Simulation summary

ZrSSe, sheet | HSE03 | ionization potential: 6.24 eV
In2GaAlN4 (space group Cm) | r²SCAN | a: 11.01 Å | lattice parameter b: 3.311 Å | cell length c: 5.809 Å | conventional unit cell angle β: 99.88 degrees
ZrO2, (010) film, about 8 Å thick, with Hf for the outermost Zr | revPBE | ionization potential: 3.70 eV
rutile TiO2 (space group P42/mnm), (101) surface, 9.9 Å film | AM05 (remark: doubtful: it includes the strain energy of another functional's geometry) | surface formation energy: 1.04 J/m² [observed: TiO2 (rutile, P42/mnm): mean surface energy = 2.2 J/m² (anhydrous surface)]
ScGaN2 (space group No. 156), (11-20) facet, 5.1 Å thick film | GGA-PBE | average nearest-neighbour interatomic distance: 1.948 Å | distance between the top and bottom atomic planes of the slab: 3.488 Å | minimum interatomic distance: 1.871 Å
Cs2S3 (space group No. 36), (100) facet, 11.4 Å thick film | PBE0@PBE | computed lowest direct bandgap: 3.296 eV
WMoO6 (space group No. 6), freestanding sheet, layer count 1 | vdW-DF-C09 (remark: doubtful) | ionization potential: 8.51 eV
Ti4CN (space group No. 65), W_Ti defect (next to 2 C and 1 N), 1 in every 16 substituted | GGA-PBE | electronic density of states near the Fermi level (within about 0.4 eV): 0.524 states/eV per atom
Ta4VC5 (space group No. 166), P_C defect (site 1 of 3), 6.67% P substitution | optB88-vdW | electronic density of states near the Fermi level (within about 0.4 eV): 0.409 states/eV per atom
SnGeSiN4 (space group Pm) | GGA-PBEsol | a: 8.008 Å | lattice parameter b: 3.127 Å | cell length c: 8.047 Å
BaSrLiReO6 (space group No. 216) | GGA-PBE | a: 8.075 Å
GeSb2Se2Te2 (space group R3m), sheet, 2 layers | HSE (remark: doubtful: the gap is so narrow that the bands may be crossed or inverted) | computed lowest direct bandgap: 0.204 eV
Zr2Ir (space group I4/mcm), (101) surface, 6.4 Å film | GGA-PBEsol | surface formation energy: 2.01 J/m²
FeCoPtNi (space group No. 47) | GGA-PBE (remark: doubtful: it includes the strain energy of another functional's geometry) | enthalpy of formation: -0.14 eV atom⁻¹
CdZn7S8 (space group No. 156), Ag_Cd defect, 1 in every 4 substituted | r²SCAN | a: 3.832 Å | cell length c: 25.36 Å | average distance from the impurity site to the 4 nearest atoms: 2.473 Å | per-atom volume change ΔV/V0: -0.419 %
NaNbO3 (space group R3c) | GGA-PBE | computed width of the largest electronic gap close to EF: 2.728 eV | computed E_gap (HOMO-LUMO): 2.728 eV [observed: NaNbO3 (Pbcm): optical gap = 3.5 eV (at an unstated temperature, by electron energy-loss spectroscopy, on a polycrystal)]
Mo3CrN4 (space group No. 187), (11-20) facet, 7.0 Å thick film | DFT-LDA (remark: doubtful: it includes the strain energy of another functional's geometry) | surface formation energy: 2.90 J/m²
Hf2TiSi3O12 (space group No. 3) | GGA-PBE (remark: doubtful: it includes the strain energy of another functional's geometry) | mixing enthalpy with respect to P2 TiSiO4 and P2 HfSiO4: -7.788 meV/atom
Lu2InAl2As (space group No. 38), (010) facet, 6.3 Å thick film | PBE+D3 | computed energy band gap: 0.00 eV
Ni3Zn2O8 (space group No. 186), neutral Zn_i defect, 26-atom cell, μi = μi(pure element) | r²SCAN | formation enthalpy: -2.26 eV
Ga3AlAs4 (space group No. 8), (010) facet, 6.1 Å thick film | GGA-PBE | ionization potential: 5.12 eV
MnZn (space group Pm-3m), (110) surface, 4.2 Å film | DFT-LDA | electronic density of states near the Fermi level (within about 0.2 eV): 1.477 states/eV per atom | spin polarization near the Fermi level: -68.63 % | max. atomic spin moment ms: 3.002 μB
GeS (space group No. 160), (11-20) facet, 15.0 Å thick film | r²SCAN | conduction band minimum below the vacuum level: 4.01 eV [observed: GeS (Pnma): electron affinity = 4.11 eV (photoemission ionisation energy minus band gap)]
Ga2S2Te (space group No. 109), neutral V_S defect, calculated in a cell of 30 atoms | HSE06@PBE | computed width of the largest electronic gap close to EF: 2.194 eV | computed E_gap (HOMO-LUMO): 2.194 eV